{"formula": "CuCd2ScTe4", "sg": "I-42m", "xc": "HSE03", "volume [Å³/atom]": 33.1}
{"formula": "Rb3Nb2S11", "sg": "C2/c", "experimental value": "Rb3Nb2S11 (P21/c): volume = 27.43 Å³/atom (diffraction)", "xc": "PET-OMAD-S (machine-learned potential)", "volume [Å³/atom]": 27.5}
{"formula": "Cr5Ge3C", "sg": "P63/mcm", "case": "uniaxial [0001] strain of -2.4%", "xc": "PET-OMat-S (machine-learned potential)", "volume [Å³/atom]": 11.9}
{"formula": "Pt4In", "sg": "Imma", "xc": "PBEsol", "volume [Å³/atom]": 16.0}
{"formula": "TaZr2TiN2", "sg": "Amm2", "xc": "PET-OMat-S (machine-learned potential)", "volume [Å³/atom]": 14.6}
{"formula": "NiAgPd2In2", "sg": "P3m1", "case": "+1% biaxial strain parallel to (11-20)", "xc": "HISS", "volume [Å³/atom]": 16.3}
{"formula": "SnPbGe2", "sg": "Pmc21", "xc": "PBEsol", "volume [Å³/atom]": 29.8}
{"formula": "tetragonal dichromium boride", "experimental value": "volume = 9.67 Å³/atom (diffraction)", "xc": "vdW-DF3-opt2", "volume [Å³/atom]": 9.2}
{"formula": "Fe3IrN", "sg": "Pm-3m", "xc": "PBEsol", "volume [Å³/atom]": 10.7}
{"formula": "In3AlP2Sb2", "sg": "Amm2", "xc": "PET-MAD-S 1.6 (machine-learned potential)", "volume [Å³/atom]": 28.6}
{"formula": "Pd2Ge3", "sg": "P63/mmc", "xc": "PBEsol", "volume [Å³/atom]": 17.3}
{"formula": "inverse spinel magnesium ferrite", "sg": "Imma", "experimental value": "MgFe2O4 (P4122): volume = 9.98 Å³/atom (diffraction)", "xc": "HSE06", "volume [Å³/atom]": 10.4}
{"formula": "Ge2SiN4", "sg": "Fd-3m", "case": "-1.5% biaxial strain parallel to (001)", "xc": "PBEsol", "volume [Å³/atom]": 9.2}
{"formula": "Pb7Se6Te", "sg": "C2/m", "xc": "PET-OMat-S (machine-learned potential)", "volume [Å³/atom]": 30.8}
{"formula": "Nb2Co2GeSi", "sg": "Pmc21", "case": "at a pressure of 8 GPa", "xc": "PET-OMat-S (machine-learned potential)", "volume [Å³/atom]": 13.4}
{"formula": "HfNiGeSi", "sg": "P4/nmm", "xc": "PBEsol", "volume [Å³/atom]": 15.1}
{"formula": "Pt4Cu3Ag2", "sg": "Imm2", "xc": "PBEsol", "volume [Å³/atom]": 14.3}
{"formula": "Co3PtNi2", "sg": "I41/amd", "case": "+2.4% biaxial strain parallel to (001)", "xc": "PBEsol", "volume [Å³/atom]": 11.5}
{"formula": "La3Rh2ZnGa2", "sg": "Amm2", "xc": "PBEsol", "volume [Å³/atom]": 22.2}
{"formula": "C16H4Cl4N4", "sg": "P-1", "case": "at 1 GPa", "experimental value": "C16H4Cl4N4 (P-1) at ambient pressure: volume = 12.89 Å³/atom (296 K, diffraction)", "xc": "r2SCAN+D3(BJ)", "volume [Å³/atom]": 11.7}
{"formula": "SnHfSSe3", "sg": "Pm", "xc": "BEEF-vdW", "volume [Å³/atom]": 28.5}
{"formula": "MnPd8", "sg": "I4/mmm", "case": "-1.5% biaxial strain parallel to (110)", "xc": "PET-OMat-S (machine-learned potential)", "volume [Å³/atom]": 15.0}
{"formula": "Mg2Ga2S5", "sg": "P-3m1", "case": "-1% biaxial strain parallel to (0001)", "xc": "PET-OMat-S+D3(BJ) (machine-learned potential)", "volume [Å³/atom]": 19.6}
{"formula": "La2Ir3RhGe4", "sg": "P-4m2", "xc": "PBEsol", "volume [Å³/atom]": 18.3}
{"formula": "MoAl3", "sg": "P63/mmc", "experimental value": "MoAl3 (Cm): volume = 15.11 Å³/atom (diffraction)", "xc": "r²SCAN", "volume [Å³/atom]": 14.9}
{"formula": "LaYSiN2O2", "sg": "P3m1", "xc": "PBEsol", "volume [Å³/atom]": 16.2}
{"formula": "Sc3InAlN5", "sg": "R3m", "xc": "r²SCAN", "volume [Å³/atom]": 11.1}
{"formula": "silicon(IV) sulfide", "sg": "C2", "experimental value": "SiS2 (I-42d): volume = 21.34 Å³/atom (diffraction)", "xc": "SevenNet-0 (machine-learned potential)", "volume [Å³/atom]": 28.3}
{"formula": "Ba3Ge2Si2", "sg": "Immm", "case": "at 6 GPa", "xc": "PBEsol", "volume [Å³/atom]": 25.4}
{"formula": "Pd", "sg": "Fm-3m", "case": "+0.75% biaxial strain in the (111) plane", "experimental value": "unstrained Pd (Fm-3m): volume = 14.75 Å³/atom (diffraction)", "xc": "PBEsol", "volume [Å³/atom]": 14.6}
{"formula": "Mg4CdZnS6", "sg": "P2/m", "case": "at 8 GPa", "xc": "r2SCAN+D4", "volume [Å³/atom]": 16.3}
{"formula": "PdPt3In4", "sg": "Im-3m", "xc": "CHGNet 0.3.0 (machine-learned potential)", "volume [Å³/atom]": 18.2}